Simulation summary

Hg3W7As2S12 [P-6] by HSE06 → enthalpy of formation -0.7 eV/atom
Sn12As2P7 [P3m1] by r2SCAN, from the optical spectrum → intraband plasma frequency 3.75 eV
Th2SbN2 [I4/mmm] by PBE → enthalpy of formation -1.5 eV/atom
B2 LaMg [Pm-3m] by r2SCAN → average volume per atom 32 Å3/atom; vs experiment: volume 31.17 Å³/atom (diffraction)
Tl4SiS4 [Cc] by HSE06 → computed bandgap 2.4 eV; vs experiment: Tl4SiS4 (phase not stated): band gap 2.2 eV
LaAcAl2O6 [Pmma] by r2SCAN → net spin moment 0.0 μ_B/atom
Li2ZnSiTe4 [I-42m] by r2SCAN → ε_∞ 6.53
K2HfAs2O6 [R-3m] by r2SCANh → average volume per atom 16 Å3/atom
SnCl3 [R3] by r2SCAN+rVV10 → net spin moment 0.0 μ_B/atom
LiScRuSn [F-43m] by PBEsol with the coupling to phonons → Sommerfeld constant γ 10.76 mJ/(mol K²)
CsCaI3 [P63/mmc] by r2SCAN+rVV10 → mass density 4.10 g/cm^3, energy above the convex hull of competing phases 25 meV atom⁻¹, cohesive energy per atom 3.30 eV/atom; vs experiment: CsCaI3 (Pnma): density 4.1 g/cm³ (single crystal)
RbBa2O [Cmme] by r2SCAN+rVV10 → computed bandgap 0.0 eV
Th2CTe [R-3m] by r2SCAN → Q_LSP (−ε′/ε″) at 633 nm 0.00, reflectance at 633 nm 36 %, visible light transmission (VLT) at 10 nm film thickness 49 %
Ti2AsN [P6_3/mmc] by PBEsol → electrical resistivity due to phonon scattering at 300 K along the least resistive direction 23.29 micro-ohm cm, resistivity anisotropy ρ_max/ρ_min 1.05, ρ_ph(77 K) from Ziman's resistivity formula 1.52 micro-ohm cm, phonon-limited temperature coefficient of resistivity α (300 K) 0.449 % per K, Drude transport lifetime τ_tr at T = 300 K 19.0 fs, ħω_p (PBEsol) 3.27 eV
LuCCl [C2/m] by r2SCAN+rVV10 → net spin moment 0.0 μ_B/atom
AgScOBr [Pmmn] by r2SCAN+rVV10 → net spin moment 0.0 μ_B/atom